* NaAlS2 (R-3m): HSE calculated smallest direct gap 4.086 eV
* ordered In0.5Ga0.5S0.5Te0.5 (Pm): LDA (remark: doubtful: it includes the strain energy of another functional's geometry) energy of formation -0.39 eV per atom
* ordered Cd0.25Hg0.25Zn0.5S (R3m): rev-vdW-DF2 mean electron mass 0.09 electron masses
* Rb2NaTcO4 (I-4): HSE mean electron mass 1.52 electron masses
* La2Pd2O5 (P42/m), sheared by +4.5% between the [001] and [110] axes: r2SCAN+SOC calculated smallest direct gap 1.552 eV
* SbGaO2S (P4mm): LDA calculated smallest direct gap 2.390 eV
* ZnWO4 (I41/a): r²SCAN energy of formation -2.02 eV per atom [lab value: ZnWO4 (P2/c): formation enthalpy = -1231 kJ/mol (298 K, Kubaschewski's thermochemical tables)]
* V10InGa (C2/m), +2% biaxial strain in the (100) plane, other dimensions held: HSE calculated band gap 0.00 eV
* ordered Ag2Te0.5Se0.5 (P21): r²SCAN energy of formation -0.11 eV per atom
* MgLa2Al7 (P-4m2): GGA-PBEsol lowest optical phonon at the zone centre (negative if imaginary) 59.50 cm⁻¹, resistivity from phonons at 300 K (in the basal plane) 37.53 μΩ cm, resistivity from phonons at 300 K (along c) 27.35 μΩ cm, electron-phonon coupling constant λ 0.476, electrons' mean free path at 300 K 5.173 nm
* InSbO3 (R3m), at 4.5 GPa: DD-PBE0 calculated band gap 5.30 eV
* TlSbTeO6 (P312), ε_biax = +1% in the (0001) plane: HSE calculated smallest direct gap 2.895 eV